According to r2SCAN+rVV10, Ca2Mn4As3P (P4mm) has an energy of formation of -0.85 eV per atom. According to DFT (PBE), NaLaHgI6 (P3) has an energy of formation of -1.02 eV per atom. According to r2SCAN+rVV10, K2AuBi (P6_3/mmc) has an energy of formation of -0.40 eV per atom. According to r2SCAN+rVV10, SrAl2P2 (P63/mmc) has an energy of formation of -0.86 eV per atom. According to optB86b-vdW, InGaS2 (I4/mcm) has an energy of formation of -0.58 eV per atom. At the r2SCAN+rVV10 level, BaAg2SiTe4 (I222) shows an energy of formation of -0.61 eV per atom. According to r2SCAN meta-GGA, LiBaHSe (P4/nmm) has an energy of formation of -1.40 eV per atom. At the r2SCAN+rVV10 level, Na2Li2MgP2 (R-3m) shows an energy of formation of -0.63 eV per atom. At the r2SCAN meta-GGA level, disilicon dinitride oxide (Pbcn) shows an energy of formation of -1.83 eV per atom. When Si2ON2 (Cmc21) is measured, the formation enthalpy is -888 kJ/mol (powder, 298.15 K, Knudsen-cell mass spectrometry). At the r2SCAN+rVV10 level, K16ZrPb12O4 (P-43n) shows an energy of formation of -0.79 eV per atom. At the r2SCAN meta-GGA level, LaMgPt (P-62m) shows an energy of formation of -0.96 eV per atom. At the r2SCAN meta-GGA level, LiMoN2 (P63/mmc) shows an energy of formation of -0.64 eV per atom. Measurements on LiMoN2 (R3) find a formation enthalpy of -390 kJ/mol, or -1 eV/atom (high-temperature calorimetry). At the r2SCAN meta-GGA level, GeRuTe (P2_1/c) shows an energy of formation of -0.26 eV per atom. At the r2SCAN meta-GGA level, K2CdGe2F12 (P-4) shows an energy of formation of -2.80 eV per atom. According to vdW-DF-cx, laitakarite (Bi4Se3) has an energy of formation of -0.27 eV per atom. According to r2SCAN+rVV10, B2O3 (P32) has an energy of formation of -2.53 eV per atom. When B2O3 (phase not stated) is measured, the formation enthalpy is -1272.8 kJ/mol (298 K, crystalline). At the r2SCAN meta-GGA level, Sc2B2O5F2 (Cmmm) shows an energy of formation of -3.33 eV per atom. At the r2SCAN+rVV10 level, vanadium dihydride (I4/mmm) shows an energy of formation of -0.30 eV per atom. At the r2SCAN meta-GGA level, CsCl-type ReAl shows an energy of formation of -0.01 eV per atom. According to r2SCAN meta-GGA, CaSn (Cmcm) has an energy of formation of -0.75 eV per atom. Experiment gives it a formation enthalpy of -38 kcal/mol, or -0.824 eV/atom (298 K). At the rev-vdW-DF2 level, BiPoBr (R-3m) shows an energy of formation of -0.42 eV per atom. At the r2SCAN meta-GGA level, SrPtBe (P2_13) shows an energy of formation of -0.64 eV per atom. At the r2SCAN meta-GGA level, Rb2Pb4O7 (P-1) shows an energy of formation of -1.27 eV per atom. According to r2SCAN+rVV10, KBa(N3)2F (I4/mcm) has an energy of formation of -0.82 eV per atom. At the optB86b-vdW level, BiSbTe2S (R3m) shows an energy of formation of -0.24 eV per atom. At the r2SCAN+rVV10 level, CsCeIO6 (P312) shows an energy of formation of -1.72 eV per atom. According to r2SCAN meta-GGA, ZrRh (Cmcm) has an energy of formation of -0.85 eV per atom. According to r2SCAN+D4, ZrTe4Se (Cmcm) has an energy of formation of -0.64 eV per atom. At the r2SCAN meta-GGA level, Y2PS (R-3m) shows an energy of formation of -2.14 eV per atom. At the r2SCAN meta-GGA level, LiLuZnN2 (P3m1) shows an energy of formation of -1.03 eV per atom. According to r2SCAN meta-GGA, Sn2Nb2O7 pyrochlore has an energy of formation of -2.23 eV per atom. At the r2SCAN+rVV10 level, SrCaI2Br2 (C2/m) shows an energy of formation of -2.10 eV per atom.